First-principles data

| Compound | Symmetry | Case | Functional | Bulk modulus B0 [GPa] | measured |
|---|---|---|---|---|---|
| Zr4HfN5 | R-3m | - | SevenNet-l3i5 (machine-learned potential) | 245 | - |
| MgZn5STe5 | P3m1 | on the lattice of CdZn5STe5 | GGA-PBEsol | 48 | - |
| NbAl5 | P6322 | - | GGA-PBE | 106 | - |
| AsSbI6 | R3 | - | PET-MAD-S 1.6+D3(BJ) (machine-learned potential) | 13 | - |
| Pb2ZrTiO6 | P4/mmm | - | SevenNet-l3i5 (machine-learned potential) | 163 | PbZr0.5Ti0.5O3 (alloy): bulk modulus = 76 GPa (ceramic, sample possibly porous) |
| MgIn2TiS6 | R3 | - | PET-OMat-S (machine-learned potential) | 70 | - |
| LiBiO3 | R-3c | - | MACE-MPA-0 (machine-learned potential) | 105 | - |
| IrCo3Si4 | R3 | - | GFN1-xTB (tight binding) | 171 | - |
| NiCu3Al3 | Cm | - | PET-OMat-S (machine-learned potential) | 131 | - |
| SrI2 | Fm-3m | - | MACE-MPA-0 (machine-learned potential) | 24 | - |
| Cd4SnSiO8 | F-43m | - | SevenNet-l3i5 (machine-learned potential) | 132 | - |
| Ni2PtPd | Pmmm | - | MACE-MPA-0 (machine-learned potential) | 199 | - |
| L11 CoPt | R-3m | - | GGA-PBEsol | 256 | - |
| rock-salt ZrN | Fm-3m | - | optB88-vdW | 254 | bulk modulus = 248 GPa |
| ScInO3 | R3c | - | GGA-PBEsol | 175 | - |
| NbP4 | P4/mmm | - | GGA-PBE | 122 | - |
| Na6SiTe | P-6m2 | - | PET-OMat-S (machine-learned potential) | 16 | - |
| CaSnS2 | Cmmm | - | PET-OMat-S (machine-learned potential) | 55 | - |
| alpha-SnS | Pnma | - | DFT-LDA | 42 | bulk modulus = 36.6 GPa (synchrotron powder XRD under pressure) |
| In6P5As | Cm | - | GFN1-xTB (tight binding) | 65 | - |
| Cd2SeTe | P3m1 | - | DFT-LDA | 51 | - |
| CoPt3GeSi3 | Pm | - | PET-OMat-S (machine-learned potential) | 172 | - |
| Nb3Si | Pm-3n | at the lattice parameters of Mo3Si | r²SCAN | 310 | - |
| V2TaMoP4 | P-6m2 | - | MACE-MPA-0 (machine-learned potential) | 212 | - |
| NdCoB2 | Pmn21 | - | PET-OMat-S (machine-learned potential) | 122 | - |
| K4PtNiH4 | P4/mmm | - | MACE-MPA-0+D3(BJ) (machine-learned potential) | 17 | - |
| rutile NiF2 | P42/mnm | - | GGA-PBE | 108 | bulk modulus = 119.75 GPa (298 K, isothermal) |
| WMoCSi | P3m1 | - | GGA-PBE | 271 | - |
| In4AlP5 | R3m | - | GFN1-xTB (tight binding) | 68 | - |
| LiSbS3 | R3c | - | GGA-PBE | 44 | - |
| Ni3O4 | Fd-3m | - | GGA-PBEsol | 226 | - |
| CaCuO2 | P4/mmm | - | GGA-PBEsol | 135 | bulk modulus = 96 GPa |